Au₂O₃Se₃S [P1̄] was studied in r²SCAN+rVV10, where its computed least direct gap equals 0.50 eV.
Within r²SCAN+U, brownmillerite Sr₂Fe₂O₅ [Pbcm] is found to have a computed least direct gap of 2.29 eV. Experiment gives Sr2Fe2O5 (Ima2) a band gap of 2.0 eV (film, optical transmission edge).
Within r²SCAN+rVV10, TiO₂ [P3̄m1] is found to have a computed least direct gap of 3.07 eV. As measured, TiO2 (anatase, I41/amd) has a smallest direct gap of 3.5 eV.
MnTc₂O₆ [P3̄1m] was studied in r²SCAN, where its computed least direct gap equals 0.07 eV.
CrGeTe₃ [R3̄] was studied in HSE, where its computed least direct gap equals 1.34 eV.
Ag2S3O6 [C2/c] was studied in r²SCAN+rVV10, where its computed least direct gap equals 2.40 eV.
Within HSE, Zn₃Fe₂SiS₈ [P4̄] is found to have a computed least direct gap of 2.29 eV.
Within r²SCAN+rVV10, Hf₂SnO₅ [P1̄] is found to have a computed least direct gap of 2.07 eV.
KFeO₂ [Pbca] was studied in r²SCAN, where its computed least direct gap equals 2.77 eV.
Within HSE, C₉S [C2/m] is found to have a computed least direct gap of 1.14 eV.
Tm2S3 [Ia-3] was studied in HSE (remark: 4f levels left out), where its computed least direct gap equals 3.19 eV.
Within HSE06+D3, Mn(O2)(OH)2·4H2O [C2/c] is found to have a computed least direct gap of 3.04 eV and a density of 1.95 g/cm³.
Within r²SCANh, LiGaGeSiN₄ [I4̄] is found to have a computed least direct gap of 4.59 eV, a density of 4.71 g/cm³ and an energy above competing phases of 21 meV/atom.
BeSc2SiO6 [P21/c] was studied in HSE, where its computed least direct gap equals 6.75 eV.
Within r²SCAN+rVV10, MgZrAs2Se6 [P-31m] is found to have a computed least direct gap of 0.36 eV.
MnAl₂Te₄ [P3̄m1] was studied in HSE, where its computed least direct gap equals 1.04 eV.
Within r²SCANh, beta-B₂O₃ [Cmc2₁] is found to have a computed least direct gap of 10.70 eV, a density of 3.13 g/cm³ and an energy above competing phases of -1669 meV/atom. When it is measured, the density is 3.11 g/cm³ (B2O3-II).
Ca₃C₃Se [P6̄m2] was studied in HSE, where its computed least direct gap equals 2.77 eV.
2H-MoS₂ was studied in HSE, where its computed least direct gap equals 2.08 eV and its computed band gap with spin-orbit coupling equals 1.46 eV.
Within HSE, Ba3IrO6 [C2/m] is found to have a computed least direct gap of 2.05 eV.
Within r²SCAN+U+rVV10, O1-NiO₂ is found to have a computed least direct gap of 1.68 eV.
Within HSE, rhombohedral perovskite BiAlO₃ is found to have a computed least direct gap of 4.14 eV.
Cs3Ag2AuBi2 [C2/m] was studied in HSE, where its computed least direct gap equals 1.81 eV and its computed band gap with spin-orbit coupling equals 1.37 eV.
Within r²SCAN+U, BaCuFeO₃ [P4/nmm] is found to have a computed least direct gap of 1.00 eV.